DFT results

## SrAu5 (space group P6/mmm, no. 191)
PET-OMat-S (machine-learned potential) results
atomic volume: 21.9 Å³ per atom
lab value: volume = 21.10 Å³/atom (diffraction)

## RuCu3Al5 (space group I-4m2)
DFT-PBEsol results
atomic volume: 15.4 Å³ per atom

## TaSi2 (space group C2/m)
DFT-r2SCAN results
atomic volume: 16.3 Å³ per atom
lab value: TaSi2 (P6422): volume = 14.47 Å³/atom (diffraction)

## Ir4CoAl5 (space group P4/mmm)
DFT-PBEsol results
atomic volume: 13.0 Å³ per atom

## Pb4Ge3Sn (space group Cmm2, no. 35)
PET-OMat-S (machine-learned potential) results
remark: doubtful: it relaxed to a cell whose proportions differ from the given one's by over 8%
atomic volume: 34.6 Å³ per atom

## TiNbCo2Cu (space group Cmmm, no. 65)
DFT-PBEsol results
atomic volume: 13.2 Å³ per atom

## IrNi3Ag6Al2 (space group P3m1, no. 156)
r2SCAN+rVV10 results
atomic volume: 14.6 Å³ per atom

## orthorhombic SiS2
r2SCAN+D3(BJ) results
atomic volume: 24.1 Å³ per atom
lab value: volume = 24.96 Å³/atom (diffraction)

## Mg2AlTaO6 (space group R3)
DFT-PBEsol results
atomic volume: 10.1 Å³ per atom

## rhombohedral Al4C3
DFT (LDA) results
atomic volume: 11.3 Å³ per atom
lab value: volume = 11.42 Å³/atom (diffraction)

## Mo3Co3Cu (space group R3m, no. 160), at 16 GPa
EAM (force field) results
atomic volume: 12.6 Å³ per atom

## CrMoCN (space group P3m1, no. 156), biaxial ε_∥ = +1%, (0001) plane
DFT-PBEsol results
atomic volume: 9.2 Å³ per atom

## HfPtS3Te (space group P3m1, no. 156)
r2SCAN+rVV10 results
atomic volume: 22.9 Å³ per atom

## CoAu5 (space group P4/mmm, no. 123), biaxial ε_∥ = +0.75%, (001) plane
EAM (force field) results
atomic volume: 16.0 Å³ per atom

## SrRuCoO6 (space group P-31m, no. 162)
DFT-PBEsol results
atomic volume: 12.8 Å³ per atom

## C18H12F4 (space group P-1, no. 2)
HSE06+D3(BJ) results
atomic volume: 10.2 Å³ per atom
lab value: volume = 10.41 Å³/atom (183 K, diffraction)

## Nb4Mn4Ni4Tl3Ga (space group P-43m, no. 215)
TM results
remark: not the ground state; doubtful
atomic volume: 14.8 Å³ per atom

## RhBiSe (space group P213, no. 198), at 1.5 GPa
DFT-HSE06 results
atomic volume: 20.5 Å³ per atom

## Ag3In4 (space group R-3m)
DFT-PBEsol results
atomic volume: 21.0 Å³ per atom

## CdInN (space group P4/nmm, no. 129)
rev-vdW-DF2 results
atomic volume: 17.6 Å³ per atom

## Nb5WCo4 (space group P4/mmm, no. 123), uniaxial strain ε = +0.75% along [001]
PET-OMat-S (machine-learned potential) results
remark: doubtful: it relaxed to a cell whose proportions differ from the given one's by over 8%
atomic volume: 15.3 Å³ per atom

## Mo10CuNiAl4 (space group I-42m)
DFT-r2SCAN results
atomic volume: 14.8 Å³ per atom

## hcp Al (space group P63/mmc)
EAM (force field) results
atomic volume: 16.8 Å³ per atom
lab value: Al (Fm-3m): volume = 16.41 Å³/atom (diffraction)

## W4Mo3 (space group I4/mmm), +1% uniaxial strain along [110]
DFT-PBEsol results
atomic volume: 15.6 Å³ per atom

## LaZrAgN (space group Cmcm, no. 63), biaxial ε_∥ = -1%, (100) plane
PET-MAD-S 1.6 (machine-learned potential) results
atomic volume: 19.6 Å³ per atom

## V4ZnC2As (space group P-6m2, no. 187)
r2SCAN+D3(BJ)-ATM results
atomic volume: 11.7 Å³ per atom

## alpha-cristobalite GeO2
DFT-r2SCAN results
atomic volume: 14.7 Å³ per atom
lab value: GeO2 (P42/mnm): volume = 9.23 Å³/atom (diffraction)

## C12H12F12 (space group P-1, no. 2)
rVV10 results
atomic volume: 9.2 Å³ per atom
lab value: volume = 10.16 Å³/atom (293 K, diffraction)

## Zn5S3Se2 (space group R3m, no. 160), uniaxial strain ε = -0.75% along [0001]
MACE-MPA-0+D3(BJ) (machine-learned potential) results
atomic volume: 20.7 Å³ per atom

## Ca2LiAuIn4 (space group Amm2, no. 38)
DFT-PBEsol results
atomic volume: 23.2 Å³ per atom

## TaMnSe5 (space group P21/m, no. 11), spin-paired calculation
BEEF-vdW results
atomic volume: 22.5 Å³ per atom

## Nb6C5N (space group P-31m, no. 162)
SevenNet-0 (machine-learned potential) results
atomic volume: 11.4 Å³ per atom